First-principles data

compound, space group, case, method, result, experiment
B20 cobalt monosilicide, -, -, DFT-r2SCAN, shear modulus of elasticity 133 GPa; modulus of elasticity 337 GPa, -
K2 Mn2 O9 Se3, R3m, -, r²SCAN+U, largest site-resolved magnetic moment 4.21 μB; saturation magnetic polarisation Js 0.00 T; energetic preference for ferromagnetism over the lowest-lying alternative ordering -11 meV per magnetic atom, -
Br6 Cs2 Ta1, I4/mmm, -, r²SCAN+rVV10, magnetic moment 0.0 Bohr magnetons per atom, -
Ca1 Li1 P1, Pnma, -, r²SCANh, mean atomic volume 23 Å^3/atom, -
UNb3B6, Amm2, -, DFT-PBE, E_form -0.7 eV/atom, -
Cr2 H13 Li4, P1, -, DFT-r2SCAN, magnetic moment 0.0 Bohr magnetons per atom, -
Br8 O2 P2, P1̄, -, r²SCAN+D4, mean atomic volume 32 Å^3/atom, -
As8 Mn1 Te1, Cmc2₁, -, DFT-r2SCAN, magnetic moment 0.0 Bohr magnetons per atom, -
Ac3 K2 Se6 Tl1, P3̄m1, -, r²SCAN+rVV10, theoretical density 5.87 g/cm^3; energy above the lowest-energy combination of other phases 12 meV atom⁻¹; E_coh per atom 4.60 eV/atom, -
CuS2, Pa-3, -, derived from the RPA on formation and cohesion (on PBEsol's orbitals), random-phase approximation (RPA) formation energy E_f normalized per S atom -0.24 eV, -
Ga3IrSe3, Cm, -, r²SCAN+rVV10, mean atomic volume 20 Å^3/atom, -
TlAlTi2O6, Immm, -, r²SCAN+rVV10, shear modulus of elasticity 31 GPa; modulus of elasticity 83.2 GPa, -
Fe3 Li6 S14 Sc5, P3m1, -, DFT-r2SCAN, mean atomic volume 18 Å^3/atom, -
Br3 Cl1 K2 Ni1, Immm, -, r²SCAN+rVV10, theoretical energy band gap 1.9 eV, -
K1 Sb1 Se2 Y2, P3̄m1, -, DFT-r2SCAN, theoretical direct band gap 1.67 eV, -
Ho5 In3, I4/mcm, -, DFT-PBEsol, theoretical density 8.91 g/cm^3; D(EF) 0.82 per eV per atom, -
Na1 Po1, P6₃/mmc, -, r²SCAN+rVV10, theoretical density 5.71 g/cm^3; energy above the lowest-energy combination of other phases 39 meV atom⁻¹; E_coh per atom 2.48 eV/atom, -
B2 F2 Li2 Mg1, R3m, -, DFT-PBE, theoretical density 2.35 g/cm^3; E_coh per atom 4.40 eV/atom; D(EF) 0.07 per eV per atom, -
yttrium indium oxide, P6₃/mmc, -, DFT-r2SCAN, mean atomic volume 14 Å^3/atom, YInO3 (P63cm): volume = 13.86 Å³/atom (diffraction)
Co1 Ge2 Mn1, Pmn2₁, -, DFT-PBE, E_form -0.1 eV/atom, -
LaRuC2, Amm2, -, DFT-r2SCAN, mean atomic volume 15 Å^3/atom, -
SrThN2, R-3m, -, r²SCAN+rVV10, theoretical density 7.97 g/cm^3; energy above the lowest-energy combination of other phases -184 meV atom⁻¹; E_coh per atom 6.07 eV/atom, -
Cl1 P6 Tl1, Cc, -, DFT-r2SCAN, magnetic moment 0.0 Bohr magnetons per atom, -
MnGe, P63/mmc, no spin, DFT-r2SCAN, mean atomic volume 13 Å^3/atom, -
Cs2 Ir1 Na1 O4, I4/mmm, -, DFT-r2SCAN, largest site-resolved magnetic moment 0.66 μB; saturation magnetic polarisation Js 0.00 T; energetic preference for ferromagnetism over the lowest-lying alternative ordering -2 meV per magnetic atom, -
sodium trioxovanadate(V), P2₁/m, nonmagnetic calculation, DFT-r2SCAN, mean atomic volume 14 Å^3/atom, NaVO3 (Cc): volume = 13.74 Å³/atom (diffraction)
B1 Ir1 P4 Si3, P1, -, DFT-PBE, mean atomic volume 16 Å^3/atom, -
Cs1 F7 Y2, Cmmm, -, DFT-HSE06, theoretical direct band gap 8.91 eV; theoretical density 4.12 g/cm^3, -
V2O5, P21/m, -, DFT-HSE06, theoretical direct band gap 3.79 eV, "V2O5 (Pmmn): smallest direct gap = 2.3 eV (powder, diffuse reflectance)"
alpha-LiMgP, -, -, DFT-r2SCAN, theoretical density 1.93 g/cm^3; E_coh per atom 3.13 eV/atom, -
L12 Pt3Ag, Pm-3m, -, DFT-r2SCAN, mean atomic volume 16 Å^3/atom, volume = 14.83 Å³/atom (diffraction)
F6 Rb2 S1, Pc, -, DFT-HSE06, theoretical energy band gap 6.7 eV, -